DFT results

[r²SCAN] V3Al intermetallic (space group Fm-3m, cubic): B = 148 GPa, G-modulus = 80 GPa, modulus of elasticity in tension = 204 GPa
[r2SCAN linear response] potassium nickel palladium fluoride K3Ni2PdF9 (space group P4/mmm, tetragonal): linear-response magnon bandwidth W = 369 meV, θCW (linear response) = -570 K, magnon velocity from linear response = 60.5 km/s, Néel temperature in the mean-field approximation (linear response) = 893 K
[r2SCAN+rVV10] cesium thallium indium telluride Cs2TlInTe4 (space group I-42m, tetragonal): G-modulus = 11 GPa, modulus of elasticity in tension = 27.5 GPa
[HSE06] YZnPO (space group R-3m, rhombohedral): theoretical minimum direct band gap = 2.10 eV
[r2SCAN+rVV10] copper nickel sulfide Cu3Ni2S12 (space group P2/m, monoclinic): ΔHf = -0.24 eV atom⁻¹
[r2SCAN+D4] arsenic(III) oxide (As2O3) (space group P2/c, monoclinic): cell volume per atom = 14.1 Å³/atom [experimental value: As2O3 (P21/c): volume 16.34 Å³/atom (298 K, diffraction)]
[r2SCAN0] β-caesium sulfate: theoretical energy gap = 8.26 eV
[r²SCAN] SrCd2In2 intermetallic (space group I4/mmm, tetragonal): mass density = 6.56 g cm⁻³, cohesive energy = 2.13 eV atom⁻¹, DOS at the Fermi level = 0.39 per eV per atom
[DD-r2SCANH] NaB2F7 (space group C2, monoclinic): theoretical energy gap = 15.90 eV
[HSE06] Lu2SbSe3I3 (space group Cm, monoclinic): theoretical energy gap = 2.58 eV
[r²SCAN] palladium cadmium hydride PdCdH (space group P4/mmm, tetragonal): cell volume per atom = 12.8 Å³/atom
[r2SCAN+rVV10] NaFe3(SO4)2(OH)6 (space group R-3m, rhombohedral): ΔHf = -1.50 eV atom⁻¹
[r²SCAN] barium chromium ruthenium oxide Ba2CrRuO6 (space group P-6m2, hexagonal): largest site-resolved magnetic moment = 2.07 Bohr magnetons, net magnetization = 0.00 T
[PBEsol] scandium rhodium silicide Sc4Rh7Si6 (space group Im-3m, cubic): cell volume per atom = 14.8 Å³/atom
[r²SCAN] ScNiAl intermetallic (space group P-62m, hexagonal), nonmagnetic calculation: ΔHf = -0.64 eV atom⁻¹
[r²SCAN] Li2CaMgBi2 (space group P-4m2): theoretical energy gap = 1.28 eV
[r²SCAN] sodium calcium arsenide NaCaAs (space group F-43m, cubic): r2SCAN high-frequency relative permittivity = 5.72
[PBE] dipotassium molybdate (K2MoO4) (space group C2/m, monoclinic): ΔHf = -2.14 eV atom⁻¹ [experimental value: formation enthalpy -1498 kJ/mol (298.15 K)]
[HSE06] barium strontium tantalum oxide Ba4Sr2Ta2O11 (space group I4/m, tetragonal): theoretical minimum direct band gap = 3.49 eV, mass density = 6.63 g cm⁻³, energy above the convex hull of competing phases = 58 meV/atom
[r²SCAN] gadolinium palladium silicide GdPd2Si2 (space group I4/mmm, tetragonal): theoretical energy gap = 0.00 eV
[HSE06] lithium manganese iron oxide LiMn2FeO4 (space group Pmn21, orthorhombic): largest site-resolved magnetic moment = 4.00 Bohr magnetons, net magnetization = 0.60 T, energy of the lowest non-ferromagnetic order relative to the ferromagnetic state = -209 meV per magnetic atom
[HSE06] tin iridium bromide SnIrBr (space group P213, cubic): theoretical energy gap = 1.84 eV
[r²SCAN] LiFe3N (space group Pm-3m): largest site-resolved magnetic moment = 2.59 Bohr magnetons, net magnetization = 1.65 T, absolute spin polarisation at the Fermi level = 81 %, energy of the lowest non-ferromagnetic order relative to the ferromagnetic state = 31 meV per magnetic atom
[r2SCAN+U] gallium chromium vanadium oxide GaCrV2O6 (space group P1, triclinic): cell volume per atom = 10.0 Å³/atom
[r²SCAN] rubidium yttrium indium fluoride Rb2YInF6 (space group C2/c, monoclinic): theoretical minimum direct band gap = 0.82 eV
[r²SCAN] sodium magnesium aluminum fluoride NaMgAlF6 (space group P-31c, trigonal): cell volume per atom = 11.8 Å³/atom
[r²SCAN] nickel boride Ni3B4 (space group Immm, orthorhombic): mass density = 6.65 g cm⁻³, energy above the convex hull of competing phases = 157 meV/atom, cohesive energy = 5.59 eV atom⁻¹, DOS at the Fermi level = 0.37 per eV per atom
[rev-vdW-DF2] sodium titanium chloride NaTi2Cl6 (space group P-31m, trigonal) (remark: the magnetic order is undecided): largest site-resolved magnetic moment = 1.11 Bohr magnetons, net magnetization = 0.17 T, energy of the lowest non-ferromagnetic order relative to the ferromagnetic state = 0.0 meV per magnetic atom
[HSE06] AcAsSe (space group P21/m, monoclinic): theoretical minimum direct band gap = 0.91 eV, theoretical fundamental gap including spin–orbit effects = 0.88 eV
[r²SCAN] LaSeS (space group Immm): cell volume per atom = 27.9 Å³/atom
[r²SCAN] Ca2BN2F (space group Pnma): ΔHf = -2.10 eV atom⁻¹
[PBE] La2AgIn (space group Fm-3m): cell volume per atom = 30.0 Å³/atom